Au$_2$FeO$_4$Sc [C2/m] (biaxial ε$_∥$ = -0.5%, (001) plane) was studied in r2SCAN, where its largest spin moment on one atom equals 4.052 μB, its energy relative to the unstrained cell equals 0.580 meV/atom and its mean in-plane stress, positive in tension equals -1.174 GPa.

NbSSe$_3$W [P3m1] was studied in vdW-DF, where its calculated band gap equals 0.00 eV.

Within PBEsol, Ag3InS2 [Ibam] is found to have a density of 5.726 g/cm³, a mean distance to the nearest neighbour of 2.443 Å, a lattice constant a of 7.606 Å, a lattice constant b of 9.244 Å, a lattice constant c of 8.291 Å and a mean distance from the In site to its 4 nearest neighbours of 2.993 Å.

Within PBE+U, Co$_2$FeK$_5$O$_6$ [I-42d] is found to have a largest spin moment on one atom of 4.090 μB.

Within PBEsol, TiVO4 [Cmmm] (-0.5% biaxial strain in the (010) plane) is found to have a density of states within about 0.2 eV of the Fermi level of 0.448 states/eV per atom, a spin polarisation near the Fermi level of 95.94 %, a largest spin moment on one atom of 0.728 μB, an energy relative to the unstrained cell of 1.014 meV/atom and a mean in-plane stress, positive in tension of -3.174 GPa.

Within PBEsol, rock-salt CaS [Fm-3m] is found to have a hole mass (harmonic mean over directions) of 0.487 m_e.

Within GFN1-xTB (tight binding), AlAs$_2$In$_5$P$_4$ [P3m1] (biaxial ε$_∥$ = -3%, (0001) plane) is found to have a volume of 24.8 Å³/atom.

Ba$_2$O$_6$RuSn [Fm-3m] was studied in HSE06, where its calculated band gap equals 0.00 eV.

C$_7$Nb$_5$Ta$_2$ [C2/m] (C2/m ordered phase, 38% dissimilar pairs) was studied in PBE, where its formation energy equals -0.64 eV/atom.

Within PBE, lead zirconate titanate 50/50 [P4mm] (uniaxial strain ε = +1.5% along [100]) (remark: doubtful) is found to have a hole mass (harmonic mean over directions) of 0.564 m_e.

InN$_2$Sc [P4/mmm] (uniaxial strain ε = +0.5% along [110]) was studied in PET-MAD-S 1.6 (machine-learned potential), where its lowest optical phonon at the zone centre (negative if imaginary) equals 166.3 cm⁻¹.

Within PBEsol, Mg3Ag13 [P4mm] (-3% biaxial strain in the (001) plane) (remark: doubtful) is found to have a density of states within about 0.4 eV of the Fermi level of 0.250 states/eV per atom and an energy relative to the unstrained cell of 11.37 meV/atom.

As measured, unstrained Ba2InSe5Y (Cmc21) has a volume of 29.37 Å³/atom (153 K, diffraction). Ba$_2$InSe$_5$Y [Cmc2$_1$] (biaxial ε$_∥$ = +1%, (001) plane) was studied in PBEsol, where its volume equals 29.2 Å³/atom.

Within rev-vdW-DF2, Sn2Sb2Te5 [R3m] (-1% biaxial strain in the (0001) plane) is found to have an energy relative to the unstrained cell of 1.275 meV/atom and a mean in-plane stress, positive in tension of -0.620 GPa.

Measurements on unstrained LaN (Fm-3m) find a volume of 18.30 Å³/atom (diffraction). rocksalt lanthanum mononitride (biaxial ε$_∥$ = +1%, (001) plane) was studied in MACE-MPA-0 (machine-learned potential), where its volume equals 18.8 Å³/atom.

Experiment gives Si (Fd-3m) a volume of 20.02 Å³/atom (300 K, diffraction). open-framework elemental silicon (Si24) [Cmcm] was studied in LDA, where its volume equals 21.1 Å³/atom.